Benchmark for Ni3Sn (P63/mmc)

Lattice constant c
- calculated, r2SCAN meta-GGA: 4.21 Å
- calculated, GGA-PBEsol: 4.194 Å
- calculated, GGA-PBE: 4.258 Å
- measured: 4.249 Å (LT, Mg3Cd type, powder, X-ray diffraction)
- measured: 4.242 Å (Mg3Cd type (D0_19), low-temperature form)
- measured: 4.243 Å (DO19 (r))

Lattice constant a
- calculated, GGA-PBEsol: 5.231 Å
- calculated, GGA-PBE: 5.312 Å
- calculated, r2SCAN meta-GGA: 5.249 Å
- measured: 5.29 Å (DO19)
- measured: 5.309 Å (Mg3Cd type (D0_19), low-temperature form, Sn-rich limit of homogeneity range)

Formation energy
- calculated, optPBE-vdW: -0.161 eV/atom
- calculated, SevenNet-l3i5 (machine-learned potential): -0.206 eV/atom
- calculated, GGA-PBEsol: -0.224 eV/atom
- calculated, RPA@r2SCAN: -0.193 eV/atom
- calculated, PET-OMat-S (machine-learned potential): -0.177 eV/atom
- calculated, r2SCAN+rVV10: -0.155 eV/atom
- calculated, SOGGA: -0.273 eV/atom
- calculated, SevenNet-0 (machine-learned potential): -0.203 eV/atom
- calculated, HSE06 hybrid DFT: -0.158 eV/atom
- calculated, DFT-LDA: -0.145 eV/atom
- calculated, AM05: -0.251 eV/atom
- calculated, r2SCAN meta-GGA: -0.127 eV/atom
- calculated, GGA-PBE: -0.173 eV/atom
- calculated, OFR2: -0.16 eV/atom
- measured: -97.3 kJ/mol, or -0.252 eV/atom (formation enthalpy, 298 K)
- measured: -93.8 kJ/mol, or -0.243 eV per atom (formation enthalpy)
- measured: -24.6 kcal/mol, or -0.267 eV/atom (formation enthalpy, MgCd3 type, 298 K)